Simulation summary

formula  symmetry  case  observed  theory  remark  result
F<sub>8</sub>Na<sub>3</sub>Ta  C2/c  (100) in-plane biaxial strain of +1%  -  GW (G0W0 from PBE)  -  calculated direct band gap 9.078 eV
Cr<sub>7</sub>V  I4/mmm  at p = 4 GPa  -  MN15-L  -  calculated energy gap 0.00 eV
Ag<sub>2</sub>CuNiO<sub>4</sub>  P2/m  -  -  vdW-DF  doubtful: the run may have ended in a false, metastable or unconverged electronic or spin state  DOS within ~0.2 eV of E<sub>F</sub> 0.756 states/eV per atom; spin polarisation in the vicinity of the Fermi level 19.17 %; maximum spin magnetic moment on a single atom 0.374 μB
Fe<sub>2</sub>MnPt<sub>9</sub>  P4/mmm  -  -  DFT (PBEsol)  not the ground state  ΔE<sub>f</sub> -0.22 eV/atom
Hf<sub>3</sub>N<sub>6</sub>Sc<sub>2</sub>Y  C2/m  (010) in-plane biaxial strain of +2%  -  DFT (PBEsol)  -  volume per atom 12.1 A^3/atom
La<sub>4</sub>LiPd<sub>3</sub>  Pmm2  -  -  DFT (PBEsol)  -  ΔE<sub>f</sub> -0.52 eV/atom
LaNbO<sub>6</sub>Zr  P-31c  -  -  r2SCAN meta-GGA  -  compression modulus 140 GPa
C<sub>3</sub>Si<sub>2</sub>Zr<sub>5</sub>  R-3m  using the Zr<sub>5</sub>Ga<sub>2</sub>C<sub>3</sub> cell parameters  -  PET-MAD-S 1.6 (machine-learned potential)  -  elastic stiffness coefficient c<sub>44</sub> 107.9 GPa; Voigt-Reuss-Hill Poisson ratio ν<sub>VRH</sub> 0.209; polycrystalline longitudinal elastic wave velocity v<sub>l</sub> 6.848 km/s; transverse elastic wave velocity in the polycrystal 4.155 km/s; Debye temperature (elastic) 539.7 K
Co5Pd2Ni5  C2/m  -  -  r2SCAN meta-GGA  -  net magnetization 1.14 Bohr magnetons per atom
Cu2HgSnS4  I-42m  at 8 GPa  Cu2HgSnS4 (I-42m) at ambient pressure: band gap = 0.83 eV (powder, UV/Vis/NIR diffuse reflectance)  DFT (PBEsol)  -  calculated energy gap 0.00 eV
ordered ZnS<sub>0.25</sub>Se<sub>0.5</sub>Te<sub>0.25</sub>  P-4m2  -  -  DFT (PBEsol)  doubtful  static dielectric constant ε<sub>0</sub> 10.6
Ba<sub>2</sub>O<sub>7</sub>Sn<sub>2</sub>Sr  I4/mmm  at p = 15 GPa  -  r2SCAN meta-GGA  -  (V − V<sub>0</sub>)/V<sub>0</sub> -8.855 %